{"compound": "LuPO4", "space_group": "R-3c", "system": "no spin", "method": "r²SCAN", "average volume per atom [Å³/atom]": 14.2, "experiment": "LuPO4 (I41/amd): volume = 11.44 Å³/atom (298 K, diffraction)"}
{"compound": "CrVO4-type gallium phosphate", "space_group": "Cmcm", "method": "r2SCAN+D4", "mass per unit volume [g/cc]": 4.48, "energy above the convex hull of competing phases [meV atom⁻¹]": 13, "experiment": "GaPO4 (P3121): density = 3570 kg/m³, or 3.57 g/cm³"}
{"compound": "Cu2CoRhO4", "space_group": "P-3m1", "method": "r²SCAN", "magnetic moment per atom [Bohr magnetons per atom]": 0.00}
{"compound": "Th2Bi", "space_group": "I4/mcm", "method": "r²SCAN", "magnetic moment per atom [Bohr magnetons per atom]": 0.00}
{"compound": "cesium hexafluorotantalate", "space_group": "R-3", "method": "r²SCAN", "remark": "without LO-TO splitting", "maximum zone-center phonon frequency (no LO-TO splitting) [cm^-1]": 682}
{"compound": "NbSiTe", "space_group": "P4/nmm", "method": "r²SCAN", "width of the energy window where the principal components of Re ε differ in sign [eV]": 0.00, "C*": 4, "perceptual lightness L*": 71, "a* value": -3, "CIELAB b*": -3, "lowest plasma energy Ep over electric-field directions [eV]": 1.84}
{"compound": "Bi2ScO4I", "space_group": "P4/mmm", "method": "r²SCAN", "ΔEf [eV/atom]": -1.97}
{"compound": "NaLaSnSe4", "space_group": "P21", "method": "r2SCAN+rVV10", "mass per unit volume [g/cc]": 4.94, "energy above the convex hull of competing phases [meV atom⁻¹]": 58, "cohesive energy [eV/atom]": 4.11}
{"compound": "KGa5Sn8O16", "space_group": "I-4", "method": "r²SCAN", "magnetic moment per atom [Bohr magnetons per atom]": 0.00}
{"compound": "strontium squarate", "space_group": "I-4m2", "method": "HSE06, on the structure from r2SCAN", "HSE06 electronic dielectric constant": 2.87}
{"compound": "Li2Pt3", "space_group": "R-3m", "method": "phonons alone in r2SCAN, at 300 K", "electron λ_mfp (300 K, r2SCAN) [nm]": 19.3}
{"compound": "LiMoS2", "space_group": "P-1", "method": "HSE06", "theoretical band gap Eg [eV]": 1.63}